Simulation summary

| Compound | Space group | System | Theory | Calculated lowest direct band-gap energy E_dir [eV] | experiment |
|---|---|---|---|---|---|
| ST12 Ge | - | - | r2SCAN | 0.714 | - |
| ordered In₀.₂₅Ga₀.₅Al₀.₂₅As | R3m, no. 160 | constrained to the InGa₂AlP₄ lattice | PBE0+D3(BJ) | 1.920 | - |
| Mg₂HgSeTe₂ | I4̄m2, no. 119 | +1.2% (001) biaxial strain | HSE06@PBE | 1.585 | - |
| PbSnS₂ | R3̄m, no. 166 | constrained to the PbSnSe₂ lattice | HSE06@PBE | 0.515 | - |
| nitratine (NaNO3) | R-3c | - | PBE | 3.070 | - |
| A-type Y₂O₃ | P3̄m1, no. 164 | (0001) in-plane biaxial strain of +1%, no out-of-plane cell relaxation | HSE06@PBE | 5.955 | unstrained Y2O3 (Ia-3): band gap = 5.6 eV (approximate) |
| Ga4TeSe3 | P3m1 | at 3 GPa | PBEsol+D3(BJ) | 0.499 | - |
| BIn₂N₃ | P3m1, no. 156 | - | GW (G0W0 from PBEsol) | 0.890 | - |
| wurtzite AlN | P63mc | +1.6% biaxial strain in the (10-10) plane, other dimensions held | PBEsol | 4.138 | unstrained AlN (wurtzite, P63mc): band gap = 6.2 eV (298 K) |
| ordered Al₀.₅Ga₀.₅P₀.₇₅As₀.₂₅ | Pm, no. 6 | pressure: 0.5 GPa | HSE06@PBE | 2.134 | - |
| NaLaZr₂O₆ | Cm, no. 8 | - | HSE06@PBE | 5.663 | - |
| ordered WS₁.₅Se₀.₅ | P3m1, no. 156 | -2.4% (0001) biaxial strain | PBE0@PBE | 3.120 | - |
| CuAu-ordered GaAs₀.₅P₀.₅ | - | - | PBE0 | 2.373 | GaAs0.5P0.5 (alloy, F-43m): smallest direct gap = 2.04 eV (polycrystal, 1e+17 carriers per cm³, 300 K, electroreflectance) |
| ordered AlP₀.₅As₀.₅ | R3m, no. 160 | - | PBE+SOC | 2.136 | - |
| ordered Zr₀.₅Ti₀.₅O₂ | P2₁/c, no. 14 | - | HSE06 | 3.751 | Zr0.5Ti0.5O2 (alloy, Pbcn): band gap = 3.65 eV (diffuse reflectance at room temperature) |
| Ta₂O₅ | Pmmn, no. 59 | pressure: 3 GPa | HSE06@PBE | 4.515 | Ta2O5 (Amm2) at ambient pressure: band gap = 4.0 eV (powder, diffuse reflectance) |
| Hg3AsSe4I | P63mc | at 3 GPa | RPBE | 1.590 | - |
| TiGe₂O₆ | C222, no. 21 | constrained to the TiSi₂O₆ lattice | PBE0 | 6.966 | - |
| CaZnO2 | P-4m2 | +1.5% biaxial strain in the (001) plane | RPBE+D3+U | 2.012 | - |
| Y4AsO4Cl | P2/m | - | PW91 | 1.296 | - |
| Ge3Si5 | Cmm2 | +1.6% uniaxial strain along [010] | PBE0@PBE | 1.502 | - |
| NaSbO₂ | P4mm, no. 99 | -2% (110) biaxial strain | HSE06@PBE | 1.921 | - |
| ordered ScTa₀.₅Nb₀.₅O₄ | P2, no. 3 | -0.75% strain applied along the [001] axis | r2SCAN | 4.188 | - |
| Cd₃Br₄Cl₂ | P1̄, no. 2 | -3.6% (100) biaxial strain | PBE0@PBE | 5.064 | - |